DFT results

PET-MAD-S 1.6 (machine-learned potential) predicts that ScAl₂BSb₄ [#156] (remark: without LO-TO splitting) has a maximum zone-center phonon frequency (no LO-TO splitting) of 507 1/cm.
PET-OMat-S (machine-learned potential) predicts that LuGdTe₂ [#166] (remark: without LO-TO splitting) has a maximum zone-center phonon frequency (no LO-TO splitting) of 145 1/cm.
PET-OMat-S+D3(BJ) (machine-learned potential) predicts that BiSbSe₃ [#12] (remark: without LO-TO splitting) has a maximum zone-center phonon frequency (no LO-TO splitting) of 193 1/cm.
GGA-PBE gives plattnerite (PbO₂) (under uniaxial strain of -3% in the [001] direction, other dimensions fixed) (remark: without LO-TO splitting) a maximum zone-center phonon frequency (no LO-TO splitting) of 614 1/cm. Experiment gives unstrained PbO2 (P42/mnm) a highest zone-centre phonon of 653 cm⁻¹ (Raman).